Within PET-OMAD-S (machine-learned potential), CuPd$_{2}$In in Fm$\bar{3}$m, cubic is found to have a lowest optical phonon at the zone centre (negative if imaginary) of 129.1 cm⁻¹.
BaCdO$_{2}$ in P3$_{1}$21, trigonal was studied in DFT (PBEsol), where its electron effective mass equals 0.41 electron masses.
Ta$_{2}$GeSi$_{3}$ in C2, monoclinic was studied in HSE06 hybrid DFT (remark: doubtful: it includes the strain energy of another functional's geometry), where its formation energy equals -0.42 eV per atom.
Sc$_{6}$As$_{2}$PSe$_{3}$ in C2/m, monoclinic was studied in BEEF-vdW, where its computed band gap equals 0.00 eV.
magnesium boron nitride in P4/mmm, tetragonal was studied in optB88-vdW, where its volume equals 11.0 Å³ per atom. Experimentally, Mg3BN3 (P63/mmc) has a volume of 12.46 Å³/atom (diffraction).
BaMg4Sn2Si in P4/mmm was studied in HSE06 hybrid DFT, where its density of states within about 0.2 eV of the Fermi level equals 0.132 states/eV per atom, its shear modulus (Hill average) equals 34.26 GPa, its Young's modulus (Hill average) equals 82.40 GPa, its elastic constant C11 equals 91.45 GPa, its elastic constant C12 equals 21.98 GPa and its elastic constant C13 equals 24.39 GPa.
Within PET-OMat-S (machine-learned potential), Ta$_{4}$GaZnC$_{2}$ in P$\bar{6}$m2, hexagonal is found to have an elastic constant C44 of 107.9 GPa, a Poisson's ratio (Hill average) of 0.263, a longitudinal speed of sound in a polycrystal of 4.872 km/s, a transverse speed of sound in a polycrystal of 2.761 km/s and an elastic Debye temperature of 374.7 K.
MgPb$_{2}$S$_{2}$Se in Immm, orthorhombic was studied in r2SCAN meta-GGA, where its computed band gap equals 0.79 eV.
Within DFT (PBEsol), ZnRhF$_{6}$ in R$\bar{3}$, rhombohedral (+0.8% biaxial strain parallel to (0001)) is found to have a density of states within about 0.2 eV of the Fermi level of 0.832 states/eV per atom, a spin polarisation near the Fermi level of -95.35 %, a largest spin moment on one atom of 0.572 μB, an energy relative to the unstrained cell of 0.209 meV/atom and a mean in-plane stress, positive in tension of 0.298 GPa.
Within DFT (PBEsol), Ge$_{6}$SSe$_{4}$Te in P3m1, trigonal is found to have a lattice constant a of 3.936 Å, a lattice constant c of 19.83 Å, a density of 5.688 g/cm³ and a mean distance to the nearest neighbour of 2.672 Å.
Ta$_{2}$MoN$_{3}$ in R32, rhombohedral (+2% uniaxial deformation along [0001], cell otherwise fixed) was studied in DFT (PBEsol), where its lowest optical phonon at the zone centre (negative if imaginary) equals 194.2 cm⁻¹.
FrLiS in Cmcm, orthorhombic was studied in PET-MAD-S 1.6+D3(BJ) (machine-learned potential), where its formation energy equals -1.19 eV per atom.
Within DFT (PBEsol), NaLiCuPS4 in I-4 (-1.6% biaxial strain in the (001) plane) is found to have a volume of 19.1 Å³ per atom.
LaAg$_{3}$In$_{2}$ in Cmmm, orthorhombic was studied in PET-MAD-S 1.6 (machine-learned potential), where its bulk modulus equals 75 GPa.
Within r2SCAN meta-GGA, CsRb$_{3}$Se$_{2}$ in P$\bar{4}$m2, tetragonal is found to have a lowest optical phonon at the zone centre (negative if imaginary) of 44.68 cm⁻¹, a mean lattice thermal conductivity at 300 K of 1.135 W/(m K), a lattice thermal conductivity across the c axis at 300 K of 1.186 W/(m K), a lattice thermal conductivity along the c axis at 300 K of 1.031 W/(m K) and a mean lattice thermal conductivity at 300 K with a single isotope of each element of 1.137 W/(m K).
Within HSE06+D3, sulphur in P3$_{2}$21, trigonal (+1.5% strain applied along the [0001] axis) (remark: without LO-TO splitting) is found to have a highest zone-center phonon of 520 cm⁻¹. Measurements on unstrained S (Fddd) find a highest zone-centre phonon of 477 cm⁻¹ (the highest of the modes with A_g symmetry, below 20 K, by vibrational spectroscopy).
Mg$_{2}$Zn$_{3}$S$_{3}$Se$_{2}$ in Cm, monoclinic was studied in r2SCAN+D4, where its volume equals 21.8 Å³ per atom.
Within DFT (PBEsol), Mg$_{2}$Cd$_{5}$Te$_{7}$ in Imm2, orthorhombic is found to have an electron effective mass of 0.09 electron masses.
ScGaN2 in P3m1 (-1.5% uniaxial strain along [1-100]) was studied in PET-MAD-S 1.6 (machine-learned potential), where its volume equals 12.8 Å³ per atom.
nine-layer rhombohedral barium ruthenate (+1.6% uniaxial deformation along [0001], cell otherwise fixed) was studied in DFT (PBEsol), where its lowest optical phonon at the zone centre (negative if imaginary) equals 46.13 cm⁻¹.
Within DFT (PBEsol), NaIn$_{2}$GaI$_{4}$ in P2/m, monoclinic (+1.5% strain applied along the [001] axis) is found to have a lowest optical phonon at the zone centre (negative if imaginary) of 21.50 cm⁻¹.
Within DFT (PBEsol), LiY$_{2}$AuO$_{2}$Te$_{2}$ in P$\bar{4}$m2, tetragonal (+2.4% uniaxial deformation along [100], cell otherwise fixed) is found to have an energy relative to the unstrained cell of 4.760 meV/atom and a uniaxial stress, positive in tension of 3.241 GPa.
Within DFT (PBEsol), Sr$_{2}$CN$_{2}$F$_{2}$ in P$\bar{3}$m1, trigonal is found to have an elastic constant C33 of 123.4 GPa, an elastic constant C44 of 7.99 GPa, a Poisson's ratio (Hill average) of 0.382, a longitudinal speed of sound in a polycrystal of 4.958 km/s, a transverse speed of sound in a polycrystal of 2.170 km/s and an elastic Debye temperature of 286.5 K.
NaLi$_{2}$Ag$_{3}$C$_{6}$ in R32, rhombohedral was studied in PET-OMat-S+D3(BJ) (machine-learned potential), where its volume equals 17.4 Å³ per atom.
Rb$_{2}$Na$_{2}$TiSe$_{4}$ in C222, orthorhombic was studied in r2SCAN+D3(BJ)-ATM, where its hole mass (harmonic mean over directions) equals 1.230 m_e and its highest zone-centre vibration of the computed cell equals 350.2 cm⁻¹.
Within MACE-MPA-0+D3(BJ) (machine-learned potential), K$_{3}$RbGe$_{2}$As$_{4}$ in Cm, monoclinic (-2% strain applied along the [100] axis) is found to have a volume of 30.3 Å³ per atom.
Sr$_{2}$RuGa in R3m, rhombohedral was studied in PBEsol+DMFT, where its largest lasting moment of a d shell in the paramagnet equals 0.112 μB, its largest instantaneous moment of a d shell equals 1.378 μB and its mass enhancement of the quasiparticles equals 1.090.
Be$_{3}$Zn$_{3}$S$_{5}$Se in P3m1, trigonal (under biaxial strain of +2% in the (0001) plane, other dimensions fixed) was studied in r2SCAN meta-GGA, where its energy relative to the unstrained cell equals 8.139 meV/atom and its mean in-plane stress, positive in tension equals 3.572 GPa.
Ge$_{3}$Si$_{5}$ in R3m, rhombohedral (-1.6% strain applied along the [0001] axis) was studied in HSE06 hybrid DFT, where its mean transverse strain equals 0.268 %.
Within LDA+SOC, Pd$_{2}$Te$_{2}$IBr$_{3}$ in Pm, monoclinic (remark: doubtful: it includes the strain energy of another functional's geometry) is found to have a formation energy of -0.57 eV per atom.
Within HSE06 hybrid DFT, TaPd$_{2}$ in Immm, orthorhombic (-2.25% uniaxial deformation along [001], cell otherwise fixed) is found to have a lowest optical phonon at the zone centre (negative if imaginary) of 126.2 cm⁻¹.
Within PET-OMat-S (machine-learned potential), orthorhombic Cd3SSeTe in Imm2 (remark: without LO-TO splitting) is found to have a highest zone-center phonon of 232 cm⁻¹.